Simulation summary

When neutral antisite N on the C sublattice (next to 2 Hf and 4 Ta) in C3 Hf2 N1 Ta2 (No. 47) (relative to the pure elements, supercell of 32 atoms) is calculated with r²SCAN, the defect formation enthalpy ΔHf is -0.61 eV.
When the (0 1 0) surface plane of Au2 Nb1 Ta1 (No. 35) (6.3 Å thick film) is calculated with r²SCAN, the work function is 4.43 eV.
When Y replacing Sc in B1 ScS (substituted fraction x = 1/27) is calculated with SG4 (remark: doubtful: it includes the strain energy of another functional's geometry), the substitution energy E_sub is -0.11 eV.
When a neutral La vacancy in Cu4 La1 Pt1 (No. 216) (24-atom host supercell) is calculated with OFR2, the D(E) averaged from about 0.4 eV below to about 0.4 eV above EF is 0.403 states/eV per atom.
When a (100) thin film of Ga1 In1 N3 Y1 (around 11 Å in thickness, indices relative to the ordered structure's axes, outermost N exchanged for Sb) is calculated with r²SCAN, the calculated electronic band gap is 0.38 eV.
When Cl replacing Se (next to 3 Mg and 1 Zn) in Mg1 S4 Se2 Zn5 (No. 156) (substituted fraction x = 1/6) is calculated with HSE (remark: doubtful: it includes the strain energy of another functional's geometry), the substitution energy E_sub is 1.35 eV.
We ran r2SCAN+D3(BJ) on an ultrathin sheet of I2 La2 Sn1 (No. 164) (1-layer slab) and found that its EA is 4.14 eV.
When Cd replacing Zn in Be1 P4 Si2 Zn1 (No. 82) (substituted fraction x = 1/5) is calculated with GGA-PBEsol, the substitution energy E_sub is 0.74 eV.
When Ag replacing In (5-fold site) in Ba2 Ga1 In3 Mg4 (No. 21) (substituted fraction x = 1/9) is calculated with r2SCAN+D3(BJ)-ATM, the substitution energy E_sub is 0.52 eV.
When the (1 0 0) surface plane of Ge1 Sc2 Te4 (No. 119) (8.7 Å thick film) is calculated with HSE, the ionization potential (IP) is 4.94 eV.
When a neutral Co vacancy (4-fold site) in B6 Ce1 Co12 (No. 166) (relative to the pure elements, supercell of 38 atoms) is calculated with GGA-PBEsol, the defect formation enthalpy ΔHf is 2.64 eV.
When In replacing Pd (4-fold site) in Ir1 La2 Pd3 Sn4 (No. 21) (substituted fraction x = 1/9) is calculated with SevenNet-0 (machine-learned potential), the substitution energy E_sub is 1.35 eV.
We ran PBEsol+D3(BJ) on a neutral P vacancy (site 3 of 6) in Al1 Ga7 P8 (No. 6) (32-atom host supercell) and found that its calculated widest DOS gap near the Fermi level EF is 0.809 eV and its calculated E_LUMO − E_HOMO is 0.000 eV.
We ran RS-DDH on Sr replacing Ba in Ba1 S3 Te1 (No. 62) (25% Sr-doped) and found that its calculated widest DOS gap near the Fermi level EF is 3.003 eV and its calculated E_LUMO − E_HOMO is 3.003 eV.
When Sr2SnI6 (C2/m) is calculated with HISS+SOC, the calculated Eg^dir is 3.266 eV and the hole effective mass (harmonic mean over directions) is 1.236 m0.
When Cl2 H4 O2 V1 (No. 12) is calculated with DD-r2SCANH (remark: not the ground state), the magnetic moment is 0.33 Bohr magnetons per atom.
We ran r²SCAN on Co1 Sc2 Si2 (No. 12) and found that its minimum interatomic distance is 2.259 Å.
Experimentally, RbCaH3 (Pm-3m) has a = 4.547 Å (diffraction). We ran r²SCAN on perovskite RbCaH₃ and found that its lattice constant a is 4.515 Å.
When the (1 0 0) surface plane of trirutile Cr₂WO₆ (6.8 Å thick film) is calculated with HSE (remark: not the ground state), the specific surface energy is 1.35 J/m^2.
When the (11-20) surface of In5N4P (R3m) (5.4 Å film) is calculated with r2SCAN+D4+SOC, the specific surface energy is 1.25 J/m^2.
We ran HSE12 on neutral H in an interstitial position in Al11 Fe1 La1 (No. 2) (26-atom host supercell) and found that its D(E) averaged from about 0.4 eV below to about 0.4 eV above EF is 0.322 states/eV per atom.
We ran HSE on the (0 0 1) surface plane of Eu1 Ga1 (No. 12) (5.2 Å thick film) and found that its D(E) averaged from about 0.2 eV below to about 0.2 eV above EF is 0.626 states/eV per atom, its spin polarization ratio near the Fermi energy is -25.72 % and its maximum local spin moment is 7.070 μ_B.
When a neutral Rh vacancy (next to 1 Al and 11 Rh) in Al1 Rh8 (No. 139) (27-atom host supercell) is calculated with HSEsol, the D(E) averaged from about 0.4 eV below to about 0.4 eV above EF is 1.000 states/eV per atom.
When Co1 Ir8 (No. 139) is calculated with r²SCAN, the D(E) averaged from about 0.2 eV below to about 0.2 eV above EF is 0.961 states/eV per atom.
When a (010) thin film of Cs2 Se1 (around 10 angstroms thick, outermost cesium swapped out for rubidium) is calculated with MS-B86bl, the EA is 0.78 eV.
When vanadium replacing Hf in Hf1 Se8 Sn1 Zr2 (No. 164) (substituted fraction x = 1/4) is calculated with r2SCAN+D3(BJ), the substitution energy E_sub is 2.76 eV.
When ScZr2Al (P4/mmm) is calculated with r2SCAN+SOC, the D(E) averaged from about 0.4 eV below to about 0.4 eV above EF is 0.956 states/eV per atom.
When B substituting for C (6-fold site) in CsC (Pnma) (1 in 16) is calculated with r2SCAN+D3(BJ)-ATM (remark: doubtful), the calculated widest DOS gap near the Fermi level EF is 1.907 eV.
When the (11-20) surface plane of Au1 Cs1 F6 (No. 148) (11.9 Å thick film) is calculated with HSE, the calculated Eg^dir is 4.605 eV.
When a neutral Mn-on-Te antisite (7-fold site) in K6MnTe4 (P63mc) (44-atom cell, from the pure elements) is calculated with r2SCAN+rVV10 (remark: doubtful: it includes the strain energy of another functional's geometry), the defect formation enthalpy ΔHf is 6.18 eV.
We ran r²SCAN on the (0001) surface of Pt2AuAg3 (P-3m1) (7.1 Å film) (remark: doubtful) and found that its work function is 4.85 eV.
We ran GGA-PBEsol on the (1 1 0) surface plane of Al4 Ni1 Rh2 Ru1 (No. 99) (8.4 Å thick film) and found that its work function is 4.87 eV.